Computed values

Task: estimate the HSE06 hybrid DFT result for MgCdZn₂Se₂S₂ (C2) (-0.75% (001) biaxial strain).
Answer: computed bandgap 2.74 eV

When GeSe2 (amorphous) is measured, the optical gap is 2.2 eV (optical absorption).
Task: estimate the TASK result for GeSe₂ (R3̄m).
Answer: computed bandgap 0.00 eV

Q: What does TASK give for InAl₃Sb₂As₂ (Cm) (+1.6% (010) biaxial strain)?
A: The computed bandgap is 1.00 eV.

Q: What does HISS give for Mg2AgInS4 (I-42m)?
A: The computed bandgap is 3.33 eV.

Task: estimate the r2SCAN meta-GGA result for Zr₃TiBi₂As₂ (P3m1).
Answer: computed bandgap 0.00 eV

Q: What does HSE06 hybrid DFT give for Li2Al2S3Se (C2)?
A: The computed bandgap is 4.36 eV.

Experimentally, unstrained TiO2 (anatase, I41/amd) has a band gap of 3.2 eV.
Task: estimate the DD-RSH-CAM result for anatase TiO₂ (+1.5% uniaxial strain parallel to [110]).
Answer: computed bandgap 4.42 eV

When Ga0.4Al0.6N (alloy, P63mc) is measured, the band gap is 5.0 eV (film, 10 K, band-edge photoluminescence peak).
Q: What does evGW0@r²SCAN give for ordered Ga₀.₄Al₀.₆N (R3m)?
A: The computed bandgap is 4.41 eV.

Task: estimate the DFT (PBEsol) result for AlB₂P₂As (I4̄m2) (+3% (100) biaxial strain, out-of-plane dimension fixed).
Answer: computed bandgap 0.36 eV

Q: What does HSE06 hybrid DFT give for Ta₂WO₈ (Cm) (+0.75% (001) biaxial strain)?
A: The computed bandgap is 2.97 eV.

Q: What does DFT-LDA give for Mn₂Pd₃Cu (P4/mmm)?
A: The computed bandgap is 0.00 eV.

Task: estimate the rVV10 result for Tl₃H₂F (I4/mmm) (using the K₃H₂F cell parameters).
Answer: computed bandgap 0.00 eV